We ran GFN1-xTB (tight binding) on tetragonal Al4P3As (No. 115) (-1% equibiaxial strain in (001)) and found that its ΔE vs. the undeformed cell is 1.329 meV per atom and its mean biaxial stress (tension positive) is -1.009 GPa.
We ran r2SCAN+SOC on tetragonal CaZnGa2Al (No. 119) and found that its cell volume per atom is 19.1 Å³/atom.
We ran DFT (LDA) on tetragonal Ti2PdFeZn2In2 (No. 115) and found that its electronic DOS in a window of about ±0.2 eV centered on the Fermi energy is 0.422 states/eV per atom, its spin polarization P close to the Fermi level is -34.87 % and its max. atomic spin moment ms is 1.417 Bohr magnetons.
We ran PET-OMAD-S (machine-learned potential) on Sc2S2Se (Immm) and found that its Voigt–Reuss–Hill shear modulus is 35.44 GPa, its Hill-averaged Young's modulus is 87.33 GPa, its Poisson's ratio (Voigt–Reuss–Hill average) is 0.232, its aggregate compressional wave velocity VP is 5.367 km s⁻¹, its polycrystalline shear wave velocity is 3.170 km s⁻¹ and its Debye characteristic temperature from elastic data is 373.5 K.
When Na4Ag2BrCl5 (Cmmm) is calculated with DFT-PBEsol, the CBM effective mass is 0.34 m0.
We ran DFT-r2SCAN on monoclinic Mg2Sb2Se3SI2 (No. 8) and found that its harmonic mean of the directional hole effective masses is 0.877 m0, its frequency of the highest optical mode at Γ in the computed cell is 290.2 cm-1 and its ΔH_mix relative to MgSbSe2I (C2/m) and MgSbS2I (C2/m) is 0.105 meV per atom.
We ran DFT-HSE06 on NbMo5PtAl (Pmm2) (remark: doubtful: it includes the strain energy of another functional's geometry) and found that its ΔEf is -0.20 eV per atom.
We ran optB88-vdW on trigonal VZr2S3Se3 (No. 156) (remark: doubtful: it includes the strain energy of another functional's geometry) and found that its ΔEf is -1.33 eV per atom.
We ran DFT-HSE06 on orthorhombic MgGeZn2S2O2 (No. 25) and found that its ΔEf is -1.14 eV per atom.
We ran optB88-vdW on trigonal TaSi3C4 (No. 156) and found that its electronic DOS in a window of about ±0.2 eV centered on the Fermi energy is 0.309 states/eV per atom.
When cubic LiTaIrGa (No. 216) (keeping the LiTaIrAl lattice) is calculated with DFT-HSE06, the theoretical band-gap energy is 1.47 eV.
When tetragonal SrPtGe3 (No. 107) (uniaxially strained by +3.6% along [001]) is calculated with PET-MAD-S 1.6 (machine-learned potential), the lowest optical-branch frequency at the BZ center (negative for an imaginary mode) is 84.08 cm-1.
When tetragonal PbGaAlTe4 (No. 125) is calculated with MACE-MPA-0 (machine-learned potential) (remark: without LO-TO splitting), the top zone-centre optical mode is 294 cm-1.
We ran MACE-MPA-0 (machine-learned potential) on orthorhombic Mg2NiO3 (No. 71) and found that its Voigt–Reuss–Hill shear modulus is 101.7 GPa, its Hill-averaged Young's modulus is 250.9 GPa, its Poisson's ratio (Voigt–Reuss–Hill average) is 0.234, its aggregate compressional wave velocity VP is 8.088 km s⁻¹, its polycrystalline shear wave velocity is 4.768 km s⁻¹ and its Debye characteristic temperature from elastic data is 739.9 K.
When hexagonal Au2Al (No. 194) is calculated with DFT-r2SCAN (remark: doubtful: it relaxed to a cell whose proportions differ from the given one's by over 8%), the cell volume per atom is 17.9 Å³/atom.
When LiGaS2 (I-42d) is calculated with MACE-MPA-0 (machine-learned potential) (remark: without LO-TO splitting), the top zone-centre optical mode is 358 cm-1.
When CaPbSO6 (P312) is calculated with DFT (LDA), the Debye characteristic temperature from elastic data is 431.8 K.
We ran r2SCAN+SOC on trigonal Mg3Pd4Al2 (No. 164) and found that its ΔEf is -0.73 eV per atom.
When Pt2As (Immm) (on the lattice of Ni2As) is calculated with HSEsol, the electronic DOS in a window of about ±0.2 eV centered on the Fermi energy is 0.277 states/eV per atom and the mean Fermi velocity ⟨vF⟩ is 9.598 10⁵ m/s.
We ran rVV10 on monoclinic PtMnS4 (No. 10) (remark: not the ground state; without LO-TO splitting) and found that its top zone-centre optical mode is 321 cm-1.
When SrCu3O4 (Cmmm) (-1.5% uniaxial strain along [010], other dimensions held) is calculated with PBEsol+U (remark: doubtful), the theoretical band-gap energy is 0.88 eV.
When rhombohedral BaYB2O6 (No. 148) (keeping the BaScB2O6 lattice) is calculated with DFT-r2SCAN (remark: without LO-TO splitting), the top zone-centre optical mode is 1302 cm-1.
In experiments on Si3N4 (P31c), the volume is 10.49 Å³/atom (diffraction). When α-Si3N4 (P31c) is calculated with DFT-r2SCAN, the cell volume per atom is 10.4 Å³/atom.
We ran DFT-HSE06 on orthorhombic lead metastannate (No. 63) (remark: without LO-TO splitting) and found that its top zone-centre optical mode is 642 cm-1.
When tetragonal CdSb2 (No. 98) is calculated with DFT-PBEsol (remark: without LO-TO splitting), the top zone-centre optical mode is 171 cm-1.
We ran DFT-r2SCAN on rhombohedral AlPt2Zn2Ga2 (No. 166) (keeping the MgPt2Zn2Ga2 lattice) and found that its mean distance to the closest neighbouring atom is 2.569 angstrom and its mean bond length between the Al site and its 14 nearest neighbours is 2.859 angstrom.
When tetragonal Ag2Cu2BiSb (No. 115) is calculated with MACE-MPA-0 (machine-learned potential), the cell volume per atom is 20.9 Å³/atom.
We ran DFT-r2SCAN on monoclinic TaTi3Si2Ge2 (No. 6) and found that its cell volume per atom is 15.4 Å³/atom.
When monoclinic MgHg2ZnO4 (No. 8) is calculated with DFT-r2SCAN, the mean separation ⟨d⟩ between mercury and its 4 closest neighbors is 2.270 angstrom.
When trigonal InGaTe2 (No. 156) (under biaxial strain of +2.4% in the (0001) plane, other dimensions fixed) is calculated with r2SCAN+D3(BJ) (remark: without LO-TO splitting), the top zone-centre optical mode is 240 cm-1.
We ran MS0 on orthorhombic Pt2GeSi (No. 31) and found that its ΔEf is -0.59 eV per atom.
We ran r2SCAN+D3(BJ) on BCl (P42/nmc) and found that its lowest optical-branch frequency at the BZ center (negative for an imaginary mode) is 34.85 cm-1.